First-principles data

Compound; Space group; System; Functional; Remark; Result; expt.
ZnGeN2; P21/c; -; vdW-DF-cx; -; calculated smallest direct gap 1.550 eV; ZnGeN2 (orthorhombic, Pna21): band gap = 3.3 eV (direct)
SrLi2GeS4; I-42m; -1.6% (001) biaxial strain; PBE+D3; -; mean electron mass 0.43 electron masses; -
KI; Fm-3m; -; HSE06@PBE; -; calculated smallest direct gap 4.830 eV; band gap = 6.32 eV (from Wannier series limit, n=1 and 2 lines, optical exciton series)
A-type Y2O3; P-3m1; at the lattice parameters of Gd2O3; MS2; -; calculated smallest direct gap 4.638 eV; unstrained Y2O3 (cubic, Ia-3): band gap = 5.6 eV
NbTaAl2N4O2; P1; -2% (001) biaxial strain; SevenNet-l3i5+D3(BJ) (machine-learned potential); -; volume 16.1 Å³ per atom; -
α-PbO2-type SnO2; Pbcn; -; HSE06@PBE; -; calculated band gap 2.73 eV; SnO2 (Pbcn): band gap = 3.74 eV (film, optical transmission)
MoCr2O9; Cmmm; -; PET-OMat-S (machine-learned potential); -; bulk modulus 101 GPa; -
Mo2S3Se; -; two-dimensional structure, uniaxially strained by -1.5% along a shortest lattice vector; PBEsol; doubtful; mean electron mass 0.62 electron masses; -
SnTiBa2O6; P4/mmm; -0.75% (001) biaxial strain; PBEsol; -; "lattice constant a 5.673 Å; lattice constant c 4.083 Å; density 6.789 g/cm³; mean distance to the nearest neighbour 2.155 Å; shortest distance from Ti to its first shell of neighbours 1.950 Å; longest distance from Ti to its first shell of neighbours 2.041 Å"; -
Al2CaS4; Fd-3m; -; PBEsol; -; lowest optical phonon at the zone centre (negative if imaginary) 119.5 cm⁻¹; -
LiPt2Fe; P4/mmm; -; PBEsol; not the ground state; energy of formation -0.30 eV per atom; -
SnAg8Se6; Pmn21; -1.5% (001) biaxial strain; PBE; -; "lattice constant a 7.982 Å; lattice constant b 7.809 Å; lattice constant c 11.49 Å; density 6.751 g/cm³; mean distance to the nearest neighbour 2.603 Å; shortest distance from Se to its first shell of neighbours 2.547 Å"; "SnAg8Se6 (β', Pmn21): a = 11.07 Å (298 K, on the paper's own axes); unstrained SnAg8Se6 (Pmn21): density = 7.12 g/cm³ (theoretical density from X-ray cell)"